Computed values

Cu2CdGeTe4 (I-42m), Si substituting for Te, 1 in 16; PBEsol (remark: doubtful); substitution energy: 1.52 eV
rhombohedral Ti4Zr2C5 (R-3m), neutral missing titanium atom (v_Ti) (site 1 of 2), 33-atom cell, μi = μi(pure element); r²SCAN+SOC (remark: doubtful: it includes the strain energy of another functional's geometry); defect formation energy: 4.05 eV
chalcopyrite zinc tin diarsenide, germanium on the zinc site (Ge_Zn), 1/8 substitution; PBEsol (remark: doubtful); substitution energy: 1.40 eV
(110)-oriented monoclinic SrAsH surface (P21/m), 9.5 Å thick layer; r2SCAN; ionization potential: 3.75 eV
(10-10)-oriented rhombohedral Sc4RhPd2Ag surface (R-3m), 5.3 Å thick layer; PBEsol; density of states within about 0.2 eV of the Fermi level: 0.773 states/eV per atom
2H-cadmium(II) iodide, nanosheet, N = 2 layers; rev-vdW-DF2; electron affinity: 4.18 eV
orthorhombic HfPt2Cu (Pmmn); r2SCAN; lattice constant a: 4.575 Å; lattice constant b: 5.582 Å; lattice constant c: 4.841 Å; density: 16.98 g/cm³; mean distance to the nearest neighbour: 2.729 Å; shortest distance between two atoms: 2.721 Å
triclinic Ni3B (trinickel boride) (P1), cobalt on the nickel site (Co_Ni) (next to 3 B and 10 Ni), 1/24 substitution; r2SCAN (remark: doubtful: the cells may differ in a second way, such as a distortion that only some of them made, so their differences needn't come from the stated change); density of states within about 0.4 eV of the Fermi level: 0.763 states/eV per atom; spin polarisation near the Fermi level: -8.42 %; net spin moment of the cell: 2.287 μB; largest spin moment on one atom: 1.644 μB
(010)-oriented orthorhombic Sr3Cu2Ge3 surface (Cmcm), 11.4 Å thick layer; WC; density of states within about 0.2 eV of the Fermi level: 0.726 states/eV per atom
monoclinic BaPb3O4 (Pm); HSE06+D3; hole mass (harmonic mean over directions): 0.931 m_e
wurtzite CdTe (P63mc); vdW-DF-cx; calculated band gap: 0.62 eV [experimental value: CdTe (P63mc): band gap = 1.47 eV (film, UV-Vis absorption)]
tetragonal BaCaPt (P4/nmm); r²SCAN+SOC (remark: doubtful); density of states within about 0.2 eV of the Fermi level: 0.494 states/eV per atom
trigonal Hf5Mo5Ge6 (P321), aluminum on the germanium site (Al_Ge) (next to 2 Ge, 5 Hf and 4 Mo), 1/12 substitution; r2SCAN; substitution energy: 0.37 eV
(110)-oriented tetragonal HfTa5Mo4 surface (P4/mmm), 9.1 Å thick layer; HSE06; work function: 4.65 eV
tetragonal Mg4YPt2 (P42/mnm); AM05; density of states within about 0.4 eV of the Fermi level: 0.534 states/eV per atom
monoclinic Na2CdSnO4 (P2/m), neutral tin-on-cadmium antisite defect (Sn_Cd), 32-atom cell, μi = μi(pure element); r2SCAN; defect formation energy: 1.58 eV
(10-10)-oriented trigonal CoPt2Ni3 surface (P-3m1), 9.1 Å thick layer; r2SCAN; net moment: 0.86 μB per atom
(100)-oriented monoclinic Pd5Au2Zn2 surface (C2/m), 11.2 Å thick layer; WC (remark: doubtful: it includes the strain energy of another functional's geometry); surface energy: 1.61 J/m²
triclinic AgTl2AsSe4 (P1), neutral arsenic-on-selenium antisite defect (As_Se) (site 3 of 4), 32-site supercell; HSE12s; calculated widest gap near the Fermi level: 0.789 eV; calculated gap between filled and empty levels: 0.400 eV; net spin moment of the cell: 1 μB; largest spin moment on one atom: 0.242 μB
A15 chromium metal, substitutional titanium atom (Ti_Cr) (14-fold site), 1/32 substitution; r2SCAN; density of states within about 0.4 eV of the Fermi level: 0.714 states/eV per atom
VOF2 (P1), Sc substituting for V (site 4 of 4), 1 in 12; HISS; calculated widest gap near the Fermi level: 2.518 eV; calculated gap between filled and empty levels: 2.518 eV; net spin moment of the cell: 10 μB; largest spin moment on one atom: 1.560 μB
NiAs-type scandium monotelluride, magnesium on the scandium site (Mg_Sc), x_Mg = 25%; HSE06; density of states within about 0.4 eV of the Fermi level: 0.431 states/eV per atom
orthorhombic Mg3S2Se (Immm); TASK; calculated smallest direct gap: 4.463 eV
Ir7Rh3 (C2/m); PBEsol; density of states within about 0.2 eV of the Fermi level: 1.004 states/eV per atom
K2PdTe2 (Immm), (100) surface, 10.0 Å film; r2SCAN (remark: doubtful); work function: 3.47 eV
(101)-oriented tetragonal Ti5Te4 surface (I4/m), 3.4 Å thick layer; HSE06 (remark: doubtful: it includes the strain energy of another functional's geometry); surface energy: 0.99 J/m²
rhombohedral Sc2PbHfO6 (R3); r2SCAN; lattice constant a: 5.549 Å; lattice constant c: 14.65 Å
MgYAu4Zn2, (11-20) surface slab, thickness t ≈ 9 Å; HSE06; density of states within about 0.2 eV of the Fermi level: 0.400 states/eV per atom
(100)-oriented tetragonal CaAu2GaAl surface (I-4m2), 6.2 Å thick layer; r²SCAN+SOC; density of states within about 0.2 eV of the Fermi level: 0.480 states/eV per atom
(100)-oriented tetragonal Y2Rh2Au surface (P4/mbm), 3.6 Å thick layer; WC (remark: doubtful: it includes the strain energy of another functional's geometry); surface energy: 1.47 J/m²
monoclinic Ni6Co5Pt (Pm); HSE06; calculated band gap: 0.00 eV
Zr3Rh2NiGa3 (P-62m); BEEF-vdW; calculated band gap: 0.00 eV